{"compound": "FeGeF8", "space_group": "C2/m", "system": "transition: Néel", "method": "r2SCAN+U fit to orders, mean field", "Néel temperature in the mean-field approximation from a fit to the energies of magnetic configurations [K]": 29}
{"compound": "Fe2(OH)3Cl", "space_group": "R-3", "method": "r2SCAN meta-GGA", "net magnetic moment μ [Bohr magnetons per atom]": 0.00}
{"compound": "PbBiAsTe", "space_group": "R3m", "method": "r2SCAN+rVV10", "atomic volume [Å³/atom]": 30.8}
{"compound": "alpha-CaCr2O4", "method": "r2SCAN+rVV10", "net magnetic moment μ [Bohr magnetons per atom]": 0.00}
{"compound": "NaMoCl6", "space_group": "P-1", "method": "r2SCAN+U+rVV10", "highest magnetic moment on any atom [μB]": 0.79, "saturation magnetic polarisation J_s [T]": 0.06, "energy advantage of parallel spin alignment over the best alternative arrangement [meV per magnetic atom]": 1}
{"compound": "PrAsS", "space_group": "Pnma", "system": "NM calculation", "method": "DFT (PBE)", "ΔE_f [eV per atom]": -1.57}
{"compound": "Cs3SrTlPb3", "space_group": "Cmc21", "method": "r2SCAN meta-GGA", "atomic volume [Å³/atom]": 48.1}
{"compound": "CaYAu2Si2", "space_group": "P-6m2", "method": "r2SCAN meta-GGA", "B_0 [GPa]": 65}
{"compound": "Li4Fe3F12", "space_group": "R-3", "method": "r2SCAN+U", "D_calc [g cm⁻³]": 3.60, "E_compound − E_competing phases [meV atom⁻¹]": -2}
{"compound": "Bi2MnO3F3", "space_group": "Pc", "method": "r2SCAN+rVV10", "ΔE_f [eV per atom]": -2.16}
{"compound": "Ca2Ni3O6", "space_group": "C2/m", "method": "r2SCAN meta-GGA", "atomic volume [Å³/atom]": 11.0}
{"compound": "CuMnOF2", "space_group": "C2", "method": "r2SCAN+rVV10", "ΔE_f [eV per atom]": -1.96}
{"compound": "EuVN2", "space_group": "R-3m", "method": "DFT (PBE)", "net magnetic moment μ [Bohr magnetons per atom]": 1.49}
{"compound": "BaPt2Cd7", "space_group": "P6/mmm", "method": "r2SCAN meta-GGA", "net magnetic moment μ [Bohr magnetons per atom]": 0.00}
{"compound": "KNiCrF6", "space_group": "P4mm", "method": "r2SCAN+U", "net magnetic moment μ [Bohr magnetons per atom]": 0.00}
{"compound": "LiCuIn2Se4", "space_group": "I-4", "method": "HSE06 hybrid DFT", "calculated direct gap E_g^dir [eV]": 1.53, "experimental value": "LiCuIn2Se4 (alloy, I-42d): band gap = 1.5 eV"}
{"compound": "K3TaSe4", "space_group": "I-43m", "method": "r2SCAN meta-GGA", "D_calc [g cm⁻³]": 3.92, "E_coh per atom [eV per atom]": 3.90}
{"compound": "PrCo4Ni", "space_group": "P-6m2", "method": "r2SCAN meta-GGA", "remark": "4f moments left out", "highest magnetic moment on any atom [μB]": 1.84, "saturation magnetic polarisation J_s [T]": 0.90, "magnitude of the spin polarization at the Fermi level [%]": 59, "energy advantage of parallel spin alignment over the best alternative arrangement [meV per magnetic atom]": 48}
{"compound": "MnZrV2O8", "space_group": "I-4m2", "method": "r2SCAN+U", "atomic volume [Å³/atom]": 12.0}
{"compound": "Ca2CrSbO6", "space_group": "R3", "system": "double counting: following, kelvin: 600", "method": "PBEsol+DMFT at 600 K", "magnetic-ion contribution to the states at the poorer edge of the DMFT gap (0 if there is no gap or a wide band sets it) [%]": 76, "mean persistent Cr moment (DMFT) [μB]": 2.9}
{"compound": "FeGaS3", "space_group": "Cmc21", "system": "transition: Néel", "method": "r2SCAN+rVV10 fit to orders, mean field", "Néel temperature in the mean-field approximation from a fit to the energies of magnetic configurations [K]": 2431}
{"compound": "Pb2AlBr7", "space_group": "P31m", "method": "r2SCAN+rVV10", "D_calc [g cm⁻³]": 4.75, "E_compound − E_competing phases [meV atom⁻¹]": 63, "E_coh per atom [eV per atom]": 3.11}
{"compound": "TiGeO4", "space_group": "I41md", "method": "r2SCAN meta-GGA", "atomic volume [Å³/atom]": 9.9}
{"compound": "Li2CuVS4", "space_group": "I-4", "method": "HSE06 hybrid DFT", "calculated E_gap [eV]": 1.53}